Computed values

PET-OMat-S (machine-learned potential) gives tetragonal Ta₂WRu in #123 (+3% uniaxial strain parallel to [110]) a minimum optical phonon frequency ω_min at the Γ point (imaginary modes negative) of 93.14 cm^-1.
PBE+U predicts that triclinic Cd₃FeC₄O₁₂ in #2 has a maximum local spin moment of 3.770 Bohr magnetons.
MACE-MPA-0 (machine-learned potential) gives tetragonal ordered PbZr₀.₅Ti₀.₅O₃ in #99 (remark: doubtful: it relaxed to a cell whose proportions differ from the given one's by over 8%) an energy difference ΔE with respect to the P4/mmm phase of -55.40 meV/atom.
TPSS gives orthorhombic MnCoPt₂Ni₄ in #25 a magnetic moment per atom of 1.14 Bohr magnetons per atom.
WC predicts that rhombohedral silver metaphosphate in #160 has a calculated band-gap energy of 1.08 eV.
DFT (r2SCAN) predicts that orthorhombic ordered TiGe₀.₅Si₁.₅ in #21 (+1.5% uniaxial strain parallel to [001]) (remark: doubtful: the average over energy may be far from the value at the Fermi level itself, and can even change the other way) has a near-Fermi-level density of states (DOS, window half-width ≈ 0.4 eV) of 0.348 states/eV per atom.
HSE03 predicts that a sheet of WMoSe4 has an electron affinity of 3.58 eV.
When FeCo (Pm-3m) is measured, the density is 8.2 g/cm³ (wairauite) and a = 2.855 Å (CsCl type (B2)). DFT (PBE) gives alpha′-FeCo a crystallographic density D_x of 8.232 g/cm3, an average nearest-neighbor distance of 2.468 Å, a length of lattice vector a of 2.850 Å and a ⟨d_NN⟩ (Fe site, 8-fold coordination) of 2.468 Å.
DFT (r2SCAN) predicts that monoclinic Pt₃Ga₂Sb₂ in #12 (remark: doubtful: it includes the strain energy of another functional's geometry) has a formation energy of -0.54 eV atom⁻¹.
DFT (r2SCAN) gives orthorhombic Ti₂PtPdSi₂ in #31 (-2.4% uniaxial strain parallel to [001]) an E_strain of 7.965 meV/atom and a σ (uniaxial, tension positive) of -7.167 GPa.
When InN (P63mc) is measured, the density is 6.81 g/cm³ (298 K). DFT (PBE) predicts that rock-salt indium nitride in #225 has a crystallographic density D_x of 8.199 g/cm3, an average nearest-neighbor distance of 2.354 Å, a length of lattice vector a of 4.708 Å and a ⟨d_NN⟩ (In site, 6-fold coordination) of 2.354 Å.
HSE06+D3(BJ)-ATM predicts that rhombohedral ScLuO₃ in #167 has a calculated band-gap energy of 4.75 eV.
DFT (PBEsol) predicts that orthorhombic CsCuO₂ in #63 (+1.5% (001) biaxial strain) (remark: doubtful) has an average ε_∞ of 3.939 and an orientationally averaged refractive index in the long-wavelength limit of 1.985.
hybrid DFT (HSE06) gives a sheet of CrOCl (+2.4% biaxial strain in its plane) a maximum local spin moment of 2.945 Bohr magnetons.
DFT (PBE) gives trigonal Ge₂SbGaTe₅ in #156 a near-Fermi-level density of states (DOS, window half-width ≈ 0.2 eV) of 0.281 states/eV per atom.
DFT (PBEsol) gives rhombohedral Mn₃PtN in #166 (+1% (10-10) biaxial strain) a magnetic moment per atom of 0.00 Bohr magnetons per atom.
Measurements on NiF2 (P42/mnm) find a transverse speed of sound of 3.088 km/s (rutile, 300 K, isotropic Hill average from single-crystal elastic constants, ultrasonic pulse) and a Debye temperature of 461.9 K (rutile, 300 K, from elastic constants, from Hill average sound velocities at room temperature, ultrasonic pulse). DFT (PBE) predicts that rutile-type nickel fluoride has a polycrystalline shear wave velocity of 2.926 km/s and an elastic-constant Debye temperature T_D of 433.3 K.
SevenNet-0 (machine-learned potential) predicts that tetragonal Cu₂NF in #115 (remark: without LO-TO splitting) has a top zone-centre optical mode of 559 cm^-1.
rev-vdW-DF2 gives monoclinic ordered W₀.₅Mo₀.₅S₀.₂₅Te₁.₇₅ in #6 (-2% uniaxial strain parallel to [100]) an E_strain of 4.191 meV/atom and a σ (uniaxial, tension positive) of -2.711 GPa.
DFT (r2SCAN) predicts that tetragonal SrAl₂SnO₆ in #121 has a mean atomic volume of 10.3 Å³/atom.
DFT (PBEsol) gives joegoldsteinite (manganese thiochromite) (remark: not the ground state) a minimum optical phonon frequency ω_min at the Γ point (imaginary modes negative) of 125.5 cm^-1.
DFT (PBE) predicts that hexagonal Lu₂CoAl₃ in #194 has a formation energy of -0.50 eV atom⁻¹.
DFT (PBE) predicts that trigonal BeZnS₂ in #156 (+1.5% (0001) biaxial strain) has an E_strain of 3.661 meV/atom and a mean biaxial stress (tension positive) of 2.367 GPa.
revPBE+D3(BJ) predicts that rhombohedral LaKO₂ in #166 (at p = 10 GPa) has a calculated band-gap energy of 1.43 eV.
optB88-vdW predicts that rhombohedral ordered PbS₀.₅Se₀.₅ in #166 has a formation energy of -0.69 eV atom⁻¹.
DFT (PBE) predicts that t-zirconia (-0.5% uniaxial strain parallel to [110]) has an E_strain of 0.352 meV/atom and a σ (uniaxial, tension positive) of -1.933 GPa.
Experimentally, InP (F-43m) has a density of 4.787 g/cm³ (300 K). Experimentally, InP (P63mc) has a = 4.142, c = 6.801 Å (nanostructure, X-ray diffraction). DFT (PBE) predicts that wurtzite indium phosphide has a length of lattice vector a of 4.207 Å, a c-axis length of 6.902 Å, a crystallographic density D_x of 4.577 g/cm3 and an average nearest-neighbor distance of 2.578 Å.
When CuScO2 (P63/mmc) at ambient pressure is measured, the volume is 12.77 Å³/atom (100 K, diffraction). DFT (PBE) gives rhombohedral copper scandium oxide in #160 (at p = 1.5 GPa) a mean atomic volume of 12.8 Å³/atom.
PET-OMat-S (machine-learned potential) gives orthorhombic HfSnS₄ in #65 (+2% equibiaxial strain in (001), other strain components zero) an E_strain of 8.101 meV/atom and a mean biaxial stress (tension positive) of 2.608 GPa.
BLYP predicts that C16 Zr₂Ni in #140 has a near-Fermi-level density of states (DOS, window half-width ≈ 0.2 eV) of 1.154 states/eV per atom.
DFT (r2SCAN) gives orthorhombic WTiO₄ in #31 ([010], [001] shear strain component = +1.2%) (remark: doubtful: the average over energy may be far from the value at the Fermi level itself, and can even change the other way) a near-Fermi-level density of states (DOS, window half-width ≈ 0.4 eV) of 0.404 states/eV per atom.
DFT (PBE) gives trigonal GeSi₂C₃ in #156 (at the lattice parameters of SnSi₂C₃) a calculated band-gap energy of 1.44 eV.